Calculated properties

Crystal	Symmetry	Case	Theory	Remark	Top optical phonon [cm-1]	measured
rhombohedral lithium tantalum niobium oxide Li₂TaNbO₆	R3̄, No. 148	-	GGA-PBEsol	without LO-TO splitting	890	-
CdZnSeTe	Pmm2	-	GGA-PBEsol	without LO-TO splitting	186	-
Sb₂S₃	-	two-dimensional crystal	GGA-PBEsol	without LO-TO splitting	290	-
trigonal ZrPCl	P3m1, No. 156	+2.4% biaxial strain in the (0001) plane	PET-OMAD-S+D3(BJ) (machine-learned potential)	without LO-TO splitting	339	-
wurtzite InP	P63mc	+2% biaxial strain in the (0001) plane	PBE+D3(BJ)	without LO-TO splitting	320	InP (F-43m): highest zone-centre phonon 304 cm⁻¹ (at room temperature, by Raman scattering, on a single crystal)
hexagonal tungsten molybdenum selenide WMoSe₄	P6̄m2, No. 187	on the lattice of WMoS4	PBE+D3(BJ)	without LO-TO splitting	367	-
rock-salt TiN	Fm-3m	-	LDA	without LO-TO splitting	553	-
rhombohedral scandium aluminum oxide ScAlO₃	R3c, No. 161	-1.5% biaxial strain in the (0001) plane	rigid-ion Morse (force field)	without LO-TO splitting	846	-